* monoclinic InGa5P3As3 [Cm], -2.25% biaxial strain in the (001) plane, other dimensions held: HSE06@PBE theoretical E_gap 1.60 eV
* rhombohedral RbBe2BO3F2 [R32], -3% uniaxial strain along [0001], other dimensions held: mBJ theoretical E_gap 9.90 eV; vs measured: unstrained RbBe2BO3F2 (R32): optical gap 8.18 eV (UV absorption edge)
* ScLu2AlO6 [R3]: HSE theoretical E_gap 6.45 eV
* monoclinic Cd3AlGaSnO8 [Cm], +1% biaxial strain in the (010) plane: SCAN theoretical E_gap 0.91 eV
* trigonal Mg2STe [P3m1], +2% biaxial strain in the (11-20) plane, other dimensions held: PBE0@PBE theoretical E_gap 2.86 eV
* tin(II) oxide, 2D sheet, -0.8% biaxial strain in its plane: HSE06@PBE theoretical E_gap 3.28 eV
* rhombohedral MgAl2HfO6 [R32]: HSEsol theoretical E_gap 5.36 eV
* monoclinic BiSbSTe2 [Cm], +1.6% biaxial strain in the (100) plane, other dimensions held: DFT-LDA theoretical E_gap 0.23 eV
* Li2SiO3 [Cmc21], -3.6% biaxial strain in the (001) plane, other dimensions held: DFT-LDA theoretical E_gap 5.69 eV
* boron antimonide, 2D sheet, +3.6% biaxial strain in its plane: GGA-PBEsol theoretical E_gap 0.41 eV
* rhombohedral MgZnO2 [R-3m], -2.4% uniaxial strain along [1-100]: HSE06@PBE theoretical E_gap 4.45 eV; vs measured: MgZnO2 (alloy, P63mc): band gap 4.5 eV (film)
* Pb2ZrHfO6 [P4/mmm]: HSE theoretical E_gap 3.52 eV
* Mo2ReS3Se3, 2D sheet, -1.5% biaxial strain in its plane: LDA+SOC theoretical E_gap 0.00 eV
* cubic perovskite lead metastannate [Pm-3m], +2% uniaxial strain along [001]: vdW-DF-C09 theoretical E_gap 0.91 eV; vs measured: unstrained PbSnO3 (Fd-3m): band gap 2.8 eV (powder, UV-vis diffuse reflectance)
* monoclinic Mg2GeSiO6 [Cc]: HSE06@PBE theoretical E_gap 5.54 eV
* wurtzite mercury(II) telluride, -0.75% biaxial strain in the (11-20) plane: SCAN theoretical E_gap 0.00 eV; vs measured: unstrained HgTe (F-43m): band gap 0 eV (a semimetal, at an unstated temperature)
* tetragonal Ba2RuNbO6 [P4/mmm], -1.5% biaxial strain in the (110) plane: GGA-PBEsol theoretical E_gap 0.00 eV
* PbCd2S3 [Cc], P1 order: HSE theoretical E_gap 2.65 eV
* rhombohedral Li2ClI [R-3m], -3.6% biaxial strain in the (10-10) plane: GGA-PBE theoretical E_gap 3.40 eV
* orthorhombic caesium tetrabromozincate [Pnma]: GGA-PBEsol theoretical E_gap 3.95 eV
* PbCdTe2 [Imma]: MS2 theoretical E_gap 0.00 eV
* hexagonal LaH2F [P6/mmm], +2% uniaxial strain along [11-20]: GGA-PBEsol theoretical E_gap 2.28 eV
* TiSnSi2O8 [Immm], on the lattice of SnGeSi2O8: GGA-PBEsol theoretical E_gap 1.86 eV
* germanium(II) sulfide, 2D sheet, on the lattice of GeSe: HSE06@PBE theoretical E_gap 2.15 eV